Crystal & Space group & System & Functional & Remark & Result & experiment \\
\hline
Zr5Te & C2/m & - & rev-vdW-DF2 & - & DOS near E_F (about ±0.2 eV) 1.057 states/eV per atom & - \\
cassiterite (tin dioxide) & - & -3% biaxial strain in the (110) plane & PET-OMat-S+D3(BJ) (machine-learned potential) & - & V/N 11.8 Å³/atom & unstrained SnO2 (P42/mnm): volume 11.92 Å³/atom (diffraction) \\
magnesium mercury sulfide (MgHgS₂) & Pmc2₁, no. 26 & - & DFT-r2SCAN & - & V/N 24.3 Å³/atom & - \\
C1 Nb1 Si1 Zr1 & P3̄m1, no. 164 & - & PET-MAD-S 1.6 (machine-learned potential) & - & shear modulus (VRH average) 94.84 GPa; Young's modulus (Voigt–Reuss–Hill average) 239.9 GPa; elastic modulus C11 260.2 GPa; elastic modulus C12 126.1 GPa; elastic modulus C13 122.5 GPa; elastic modulus C33 269.2 GPa & - \\
intermetallic Sc₂AuGa₃ & P3m1, no. 156 & - & HISS & - & calculated band-gap energy 0.00 eV & - \\
fergusonite LaNbO4 & C2/c & -2% biaxial strain in the (010) plane & DFT-PBEsol & - & static ε_r 23.0 & unstrained LaNbO4 (C2/c): static permittivity 19.3 (powder, microwave dielectric measurement) \\
Cd6 S1 Se3 Te2 & P31m, no. 157 & - & rSCAN & doubtful: it includes the strain energy of another functional's geometry & formation energy referenced to the P3m1 phases of Cd₂SeTe and Cd₂SeS -3.667 meV atom⁻¹ & - \\
In4P3Bi & P-43m & - & DFT (LDA) & - & V/N 27.3 Å³/atom & - \\
gallium aluminum nitride (GaAlN₂) & R3̄m, no. 166 & at 9 GPa & DFT-HSE06 & - & calculated band-gap energy 3.69 eV & - \\
Fe₂O₃ (ferric oxide) & R3̄c, no. 167 & - & DFT-r2SCAN & - & enthalpy of formation -1.37 eV per atom & formation enthalpy -822.2 kJ/mol (trigonal, 293 K) \\
cadmium indium tin oxide (CdIn₂SnO₆) & R3̄, no. 148 & - & DFT-r2SCAN & - & shear modulus (VRH average) 60.94 GPa; Young's modulus (Voigt–Reuss–Hill average) 159.9 GPa; elastic modulus C11 262.0 GPa; elastic modulus C12 128.6 GPa; elastic modulus C13 79.52 GPa & - \\
TaAlCu4 & F-43m & - & DFT-PBEsol & - & Poisson's ratio (Voigt–Reuss–Hill average) 0.354; longitudinal acoustic velocity (polycrystalline average) 5.034 km s⁻¹; polycrystalline shear wave velocity 2.391 km s⁻¹; θ_D from the mean sound velocity 341.0 K & - \\